{"compound": "Al2Se2Te", "space_group": "I41md", "method": "PET-OMAD-S (machine-learned potential)", "lowest optical phonon at the zone centre (negative if imaginary) [cm⁻¹]": 47.47}
{"compound": "orthorhombic Cu2SiO3", "space_group": "#44", "method": "DFT-PBEsol", "volume [Å³/atom]": 11}
{"compound": "trigonal Li6OTe2", "space_group": "#164", "method": "PBEsol+D4", "elastic constant C13 [GPa]": 21.17, "elastic constant C33 [GPa]": 55.26, "elastic constant C44 [GPa]": 27.97, "Poisson's ratio (Hill average)": 0.236, "longitudinal speed of sound in a polycrystal [km/s]": 4.341, "transverse speed of sound in a polycrystal [km/s]": 2.551}
{"compound": "cubic MnFeSn2", "space_group": "#225", "method": "PET-OMat-S (machine-learned potential)", "energy of formation [eV/atom]": 0.3}
{"compound": "MgZnO2", "space_group": "Pmn21", "system": "+1.6% biaxial strain in the (001) plane, other dimensions held", "experimental value": "MgZnO2 (alloy, P63mc): band gap 4.5 eV (film)", "method": "r²SCAN+D4", "calculated smallest direct gap [eV]": 2.247}
{"compound": "potassium nitrate-III", "method": "DFT-PBEsol", "remark": "doubtful", "hole mass (harmonic mean over directions) [m_e]": 3.385}
{"compound": "rhombohedral ScZn3InO6", "space_group": "#160", "method": "DFT-HSE06", "calculated band gap [eV]": 2.6}
{"compound": "monoclinic CdV2Te4", "space_group": "#12", "method": "HSE12", "density of states within about 0.2 eV of the Fermi level [states/eV per atom]": 0.102, "spin polarisation near the Fermi level [%]": 22.13, "largest spin moment on one atom [μB]": 2.299}
{"compound": "α-carbon monoxide", "space_group": "#198", "system": "1 GPa", "method": "r²SCAN+D3(BJ)-ATM", "volume [Å³/atom]": 18}
{"compound": "orthorhombic Zr2VC3", "space_group": "#71", "system": "cell parameters taken from Zr2TiC3", "method": "DFT (LDA)", "density of states within about 0.2 eV of the Fermi level [states/eV per atom]": 0.402}
{"compound": "tetragonal CaPdAu6", "space_group": "#139", "method": "DFT-PBEsol", "remark": "without LO-TO splitting", "top optical phonon [cm-1]": 250}
{"compound": "Ca2HfZrSb4", "space_group": "P2/m", "method": "HSEsol", "remark": "without LO-TO splitting", "top optical phonon [cm-1]": 208}